Simulation summary

PW91 gives orthorhombic PdCo₃ (Cmmm) a DOS near EF (about ±0.2 eV) of 1.165 states/eV per atom, a mean magnitude of the group velocity on the Fermi surface of 2.866 10⁵ m/s, a spin polarisation of the electronic states near the Fermi level of -75.91 % and a largest local spin magnetic moment μ_spin of 1.780 μB.

r2SCAN+SOC gives tetragonal ZrSi₄Ge₅ (I-4m2) a DOS near EF (about ±0.2 eV) of 0.197 states/eV per atom.

r2SCAN+rVV10 gives tetragonal CeRuPO (P4/nmm) (remark: doubtful: the average over energy may be far from the value at the Fermi level itself, and can even change the other way) a DOS near EF (about ±0.2 eV) of 0.636 states/eV per atom and a spin polarisation of the electronic states near the Fermi level of 71.25 %.

PBEsol predicts that CdPt7 (Fm-3m) (on the lattice of GaPt7) (remark: doubtful) has a DOS near EF (about ±0.2 eV) of 1.039 states/eV per atom.

LDA predicts that In2GaAlSb4 (P3m1) (remark: doubtful) has a DOS near EF (about ±0.2 eV) of 0.028 states/eV per atom.

WC gives trigonal Ga₃AlPSb₃ (P3m1) a DOS near EF (about ±0.2 eV) of 0.060 states/eV per atom.

r²SCAN predicts that rhombohedral InAlBi₂ (R3m) (remark: doubtful) has a DOS near EF (about ±0.2 eV) of 0.021 states/eV per atom.

r²SCAN predicts that MnP-type NiSi (Pnma) (+3% biaxial strain in the (001) plane, other dimensions held) has a DOS near EF (about ±0.2 eV) of 0.249 states/eV per atom, an E_strained − E_unstrained of 27.54 meV/atom and a mean in-plane stress (negative in compression) of 11.37 GPa.

PBEsol gives cubic NbN a DOS near EF (about ±0.2 eV) of 0.441 states/eV per atom, a mean magnitude of the group velocity on the Fermi surface of 8.731 10⁵ m/s, a Voigt–Reuss–Hill shear modulus of 146.0 GPa, a polycrystalline Young's modulus (Hill) of 382.7 GPa, a second-order elastic constant C11 of 739.5 GPa and a second-order elastic constant C12 of 135.3 GPa. When NbN (Fm-3m) is measured, the shear modulus is 165 GPa (Voigt average of elastic constants measured by neutron scattering), the Young's modulus is 400 GPa (sound velocity), the C11 is 608 GPa (295 K, neutron scattering) and the C12 is 134 GPa (295 K, neutron scattering).

r2SCAN+SOC predicts that tetragonal Pt₂CuAl₆ (I4/mmm) (-0.75% equibiaxial strain in (001)) has a DOS near EF (about ±0.2 eV) of 0.344 states/eV per atom, an E_strained − E_unstrained of 0.852 meV/atom and a mean in-plane stress (negative in compression) of -1.238 GPa.

LDA gives TiTaCo6 (P4/mmm) a DOS near EF (about ±0.2 eV) of 1.113 states/eV per atom, a Voigt–Reuss–Hill shear modulus of 143.1 GPa, a polycrystalline Young's modulus (Hill) of 366.2 GPa, a second-order elastic constant C11 of 404.1 GPa, a second-order elastic constant C12 of 213.6 GPa and a second-order elastic constant C13 of 214.2 GPa.

vdW-DF-cx gives trigonal SnPtSe₄ (P-3m1) (-0.75% equibiaxial strain in (0001)) a DOS near EF (about ±0.2 eV) of 0.124 states/eV per atom, an E_strained − E_unstrained of 0.844 meV/atom and a mean in-plane stress (negative in compression) of -0.939 GPa.